Calculated properties

TiCo2Ga [Fm-3m], +1.5% biaxial strain in the (001) plane; LDA; net magnetization: 0.11 μB/atom; vs measured: unstrained TiCo2Ga (Fm-3m): saturation moment per atom 0.1875 μB
intermetallic ZrRhCo4 [F-43m, No. 216]; LDA; net magnetization: 0.99 μB/atom
B19 TiAu, biaxially strained by +1% in the (001) plane; LDA; net magnetization: 0.23 μB/atom
molybdenum iron scandium nitride (MoFe2ScN) [P4/mmm, No. 123], cell parameters taken from MoFe2GaN; r2SCAN+SOC; net magnetization: 0.82 μB/atom
intermetallic Co4Zn [I4/m, No. 87], P = 8 GPa; LDA; net magnetization: 1.10 μB/atom
intermetallic Fe8Al [I4/mmm, No. 139]; mBEEF; net magnetization: 2.26 μB/atom
cesium molybdenum bromide (Cs2MoBr5) [P4/mmm, No. 123]; vdW-DF2 (remark: not the ground state); net magnetization: 0.38 μB/atom
hafnium molybdenum selenide (HfMoSe4) [C2/m, No. 12]; r2SCAN+rVV10; net magnetization: 0.34 μB/atom
intermetallic Nb2IrCo3 [R-3m, No. 166], cell parameters taken from Zr2IrCo3; PBEsol; net magnetization: 0.32 μB/atom
intermetallic ZrFePt2 [C2/m, No. 12]; LDA; net magnetization: 0.46 μB/atom
intermetallic TiAu2 [I4/mmm, No. 139]; r2SCAN+rVV10; net magnetization: 0.17 μB/atom
Co2PdNi2 [C2/m]; optB86b-vdW; net magnetization: 1.00 μB/atom